Simulation summary

tetragonal VCa2O4 (I4/mmm) / DFT-PBEsol / magnetic moment 0.11 μB per atom
tetragonal InPt2Ti2Sb (I-42d) / DFT (LDA) / volume 19.2 Å³ per atom
zinc-blende ZnS (F-43m), (110)-plane biaxial strain: +2% / hybrid DFT (HSE06) / computed smallest direct gap 3.131 eV; vs lab value: unstrained ZnS (β, zincblende, F-43m): band gap = 3.84 eV
monoclinic LiO (C2/m), [010] axis strained uniaxially by -2.4% / PET-OMat-S+D3(BJ) (machine-learned potential) / volume 8.6 Å³ per atom; vs lab value: unstrained LiO (P63/mmc): volume = 8.47 Å³/atom (diffraction)
monoclinic Ga4InN4Sb (Cm) / SCAN+rVV10 / density of states within about 0.4 eV of the Fermi level 0.116 states/eV per atom
tetragonal Ca3BaTe4 (P4/mmm), P = 2 GPa / DFT (LDA) / volume 31.5 Å³ per atom
rhombohedral Ga4InP3Sb2 (R3m), (0001)-plane biaxial strain: +1.5% / DFT (r2SCAN) / lattice constant a 4.178 Å / lattice constant c 50.17 Å / density 4.797 g/cm³ / mean distance to the nearest neighbour 2.480 Å / shortest distance from Sb to its first shell of neighbours 2.595 Å / longest distance from Sb to its first shell of neighbours 2.656 Å
cubic In2Ir (Fm-3m) / vdW-DF-C09 (remark: without LO-TO splitting) / highest zone-center phonon 153 cm⁻¹
tetragonal PtTiZr (I4mm) / DFT (r2SCAN) / density 10.31 g/cm³ / mean distance to the nearest neighbour 2.785 Å / lattice constant a 3.251 Å / lattice constant c 10.18 Å / mean distance from the Pt site to its 13 nearest neighbours 2.987 Å
hexagonal Al3MnTiHf2 (P6mm), [11-20] axis strained uniaxially by +1% / PBEsol+DMFT / computed band gap 0.00 eV
rhombohedral Al5N2P2As (R3m), -3% [1-100] uniaxial strain, lateral dimensions fixed / DFT (r2SCAN) / density of states within about 0.2 eV of the Fermi level 0.041 states/eV per atom / energy relative to the unstrained cell 8.458 meV/atom / uniaxial stress, positive in tension -5.601 GPa
rhombohedral CuBa2O2F (R-3m), (0001)-plane biaxial strain: +1% / DFT (r2SCAN) / static dielectric constant 11.7
ZnSb2S (R3m) / HSE06+D3(BJ) / computed smallest direct gap 1.350 eV / hole mass (harmonic mean over directions) 0.234 m_e
rhombohedral Zn3Cd2S2Te3 (R3m) / Stillinger-Weber (force field) / shear modulus (Hill average) 27.77 GPa / Young's modulus (Hill average) 72.80 GPa / elastic constant C11 106.6 GPa / elastic constant C12 48.12 GPa / elastic constant C13 40.94 GPa / elastic constant C33 104.3 GPa
triclinic Ga2MgSe3Te (P1) / vdW-DF2 / computed band gap 0.99 eV
tetragonal Pt2TaMgSr (I-4m2) / MACE-MPA-0 (machine-learned potential) / shear modulus (Hill average) 29.05 GPa / Young's modulus (Hill average) 77.37 GPa / elastic constant C11 120.6 GPa / elastic constant C12 52.28 GPa / elastic constant C13 61.46 GPa / elastic constant C33 99.45 GPa
RbBr3 (P-1) / B1WC / computed band gap 2.60 eV
orthorhombic NbSi4C5 (Imm2) / DFT (r2SCAN) / volume 11.0 Å³ per atom
VCu3 (P4/mmm) / DFT (LDA) / density of states within about 0.4 eV of the Fermi level 0.662 states/eV per atom
A15 PdV3 / DFT (r2SCAN) / volume 13.7 Å³ per atom; vs lab value: volume = 13.96 Å³/atom (diffraction)
orthorhombic GaIn4P4As (Imm2) / hybrid DFT (HSE06) / electron effective mass 0.08 electron masses
tetragonal AlSrSi (I4_1md) / DFT (r2SCAN) / formation energy -0.43 eV per atom
tetragonal Pd8MoCr (P4/m) / DFT-PBEsol (remark: not the ground state) / density of states within about 0.2 eV of the Fermi level 0.900 states/eV per atom / spin polarisation near the Fermi level 14.20 % / shear modulus (Hill average) 83.04 GPa / Young's modulus (Hill average) 219.6 GPa / elastic constant C11 301.1 GPa / elastic constant C12 143.7 GPa
L12 TiPt3 (Pm-3m), +1% uniaxial strain along [111] / PET-OMat-S (machine-learned potential) / lowest optical phonon at the zone centre (negative if imaginary) 96.10 cm⁻¹
Ta4Nb (R-3m) / hybrid DFT (HSE06) / elastic constant C33 281.7 GPa / elastic constant C44 61.25 GPa / Poisson's ratio (Hill average) 0.360 / longitudinal speed of sound in a polycrystal 4.329 km/s / transverse speed of sound in a polycrystal 2.022 km/s / elastic Debye temperature 258.5 K
rhombohedral B2Ga2Al3Sb7 (R3m) / optB88-vdW (remark: doubtful: it includes the strain energy of another functional's geometry) / formation energy 0.10 eV per atom
tetragonal Zn2ScSi (P4/mmm) / PET-OMat-S (machine-learned potential) (remark: without LO-TO splitting) / highest zone-center phonon 320 cm⁻¹
monoclinic Hg2Mg2Te3Se (Cm) / hybrid DFT (HSE06) / mean distance from Se to its 4 nearest neighbours 2.649 Å / mean distance from Te to its 4 nearest neighbours 2.812 Å
rhombohedral NiCo2Ge2 (R3m), [11-20] axis strained uniaxially by +1.6% / hybrid DFT (HSE06) / volume 11.7 Å³ per atom
Ca2BiBr (R-3m), +1% uniaxial strain along [0001] / hybrid DFT (HSE06) / lattice constant a 4.631 Å / lattice constant c 21.74 Å / density 4.554 g/cm³ / mean distance to the nearest neighbour 3.177 Å / shortest distance from Bi to its first shell of neighbours 3.120 Å / longest distance from Bi to its first shell of neighbours 3.120 Å
Sc3Ir2In (P4/mmm) / hybrid DFT (HSE06) (remark: without LO-TO splitting) / highest zone-center phonon 343 cm⁻¹
orthorhombic LiK2I2Br (Immm) / DFT-PBEsol (remark: without LO-TO splitting) / highest zone-center phonon 219 cm⁻¹